DFT results

Q: What does r2SCAN give for Ni4SeO3 [I-42m]?
A: The density of states N(E) averaged over approximately E$_{F}$ ± 0.4 eV is 0.451 states/eV per atom, the largest normal-mode wavenumber at the simulation cell's Brillouin-zone center is 620.8 cm⁻¹ and the formation energy referenced to the P42/mmc phases of NiO and NiSe is 216.7 meV per atom.

Q: What does HSE06 give for the manganese hafnium chloride MnHfCl$_{6}$ [R$\bar{3}$]?
A: The hole effective mass (harmonic mean over directions) is 1.314 m0 and the largest single-site spin moment (m$_{max}$) is 4.639 μB.

Q: What does MACE-MPA-0 (machine-learned potential) give for Rh2ZnSi [P4/mmm]?
A: The bulk modulus is 190 GPa.

Q: What does HSE06 give for Cd$_{2}$P$_{2}$O$_{7}$ [C2/m]?
A: The calculated direct band gap is 5.479 eV and the hole effective mass (harmonic mean over directions) is 1.390 m0.

Q: What does r2SCAN give for the magnesium zirconium nitride MgZrN$_{2}$ [I4$_{1}$/amd] (-3% biaxial strain in the (001) plane, other dimensions held)?
A: The mean nearest-neighbour distance is 2.163 Å, the minimum first-shell distance around N is 2.163 Å and the largest N–ligand distance in the first coordination shell is 2.389 Å.

Q: What does PBEsol give for InGa2BSb3P [Cm] (-1% biaxial strain in the (010) plane)?
A: The average volume per atom is 24.6 A^3/atom.

Task: estimate the PBEsol result for InAl$_{2}$NSb$_{2}$ [Cm] (remark: without LO-TO splitting).
Answer: highest phonon wavenumber at q = 0 (without LO–TO splitting) 781 cm⁻¹

Task: estimate the HSEsol result for the gallium aluminum nitride GaAl$_{2}$N$_{3}$ [Immm].
Answer: calculated direct band gap 4.202 eV
When GaAl2N3 (alloy, P63mc) is measured, the band gap is 4.87 eV (film, optical transmittance and reflectance).

Task: estimate the r2SCAN result for CaIn2Ge2 [P-3m1] (remark: doubtful).
Answer: phonon-induced electrical resistivity parallel to the basal plane at 300 K 50.29 uOhm cm, c-axis ρ$_{e}$-ph at 300 K 110.3 uOhm cm, total EPC strength λ 0.178 and electron mean free path at 300 K 18.93 nm

Q: What does SevenNet-l3i5+D3(BJ) (machine-learned potential) give for Ag$_{2}$TeF$_{6}$ [P$\bar{3}$1m]?
A: The lowest zone-center optical phonon frequency (negative if imaginary) is -106.4 cm⁻¹.

Task: estimate the PET-MAD-S 1.6 (machine-learned potential) result for the lanthanum tantalum arsenide LaTaAs [P4/nmm].
Answer: lowest zone-center optical phonon frequency (negative if imaginary) 81.75 cm⁻¹

Task: estimate the LDA result for the rubidium lithium antimonide Rb$_{2}$LiSb [Cmcm].
Answer: average volume per atom 36.1 A^3/atom

Task: estimate the HSE06 result for MnAlSn [Pnma] (+1.6% biaxial strain in the (001) plane).
Answer: largest Mn–ligand distance in the first coordination shell 3.310 Å and ε$_{zz}$ (z normal to the (001) plane) -1.680 %

Task: estimate the HSE06 result for orthorhombic tridymite (SiO2) [C2221].
Answer: a 5.028 Å, cell parameter along the b axis 8.853 Å, c-axis lattice parameter 8.352 Å, ρ 2.147 g/cm³, mean nearest-neighbour distance 1.606 Å and minimum first-shell distance around O 1.602 Å
When SiO2 (C2221) is measured, a = 5.034, b = 8.755, c = 8.212 Å (diffraction, on the paper's own axes) and the density is 2.26 g/cm³ (α-tridymite, natural mineral).

Task: estimate the N12 result for AuSbSe$_{2}$ [R$\bar{3}$m] (remark: doubtful: the gap is so narrow that the bands may be crossed or inverted).
Answer: calculated direct band gap 1.288 eV

Task: estimate the PBEsol result for Sn3Ge3S3Te2Se [Cm].
Answer: bulk modulus 44 GPa

Task: estimate the PBEsol+DMFT result for Ti2PtS2Se4 [P3m1] (on the lattice of Sn2PtS2Se4).
Answer: largest screened d-shell local moment in the paramagnetic phase 0.132 μB and highest instantaneous on-site magnetic moment of the d electrons 1.431 μB

Q: What does PBEsol give for the indium gallium aluminum phosphide InGaAlP$_{3}$ [P3m1] (+1% biaxial strain in the (0001) plane)?
A: The calculated energy gap is 1.01 eV.

Task: estimate the PBEsol result for SrZn4Pd [P-6m2].
Answer: formation energy -0.35 eV/atom

Task: estimate the PBEsol result for MgZn2WN4 [I-42m].
Answer: average volume per atom 12.3 A^3/atom

Task: estimate the r2SCAN result for the barium copper antimonide BaCu$_{4}$Sb$_{2}$ [Cmmm].
Answer: ρ 7.087 g/cm³, mean nearest-neighbour distance 2.698 Å, a 4.305 Å, cell parameter along the b axis 15.93 Å, c-axis lattice parameter 4.338 Å and average distance from the Sb site to its 4 nearest neighbors 2.592 Å

Task: estimate the LDA result for kotulskite (PdTe) (-2.25% uniaxial strain along [0001], other dimensions held).
Answer: density of states N(E) averaged over approximately E$_{F}$ ± 0.2 eV 0.515 states/eV per atom and Fermi-surface average of v$_{F}$ 5.866 10⁵ m/s

Task: estimate the optB88-vdW result for Au6LiAg [Cmmm].
Answer: density of states N(E) averaged over approximately E$_{F}$ ± 0.4 eV 0.275 states/eV per atom

Q: What does PET-OMAD-S (machine-learned potential) give for MgRhZn intermetallic [I4mm]?
A: The formation energy is -0.40 eV/atom.